ordered W$_{0.5}$Mo$_{0.5}$SSe (P-6m2, No. 187), +3% isotropic strain within the (0001) plane
functional: rev-vdW-DF2
remark: doubtful: the gap is so narrow that the bands may be crossed or inverted
calculated band gap: 0.03 eV
experimental value: W0.5Mo0.5SSe (alloy, P63/mmc): optical gap = 1.74 eV (nanostructure, UV-Vis absorbance)